First-principles data

Task: estimate the SevenNet-l3i5 (machine-learned potential) result for SnSb (Pmna, no. 53).
Answer: atomic volume 29.0 Å3/atom
In the lab, SnSb (Fm-3m) shows a volume of 28.79 Å³/atom (diffraction).

Q: What does LDA give for Zr$_2$W$_2$C$_3$ (R3m, no. 160) ((0001) in-plane biaxial strain of +0.5%)?
A: The density of states within about 0.2 eV of the Fermi energy is 0.458 states/eV per atom.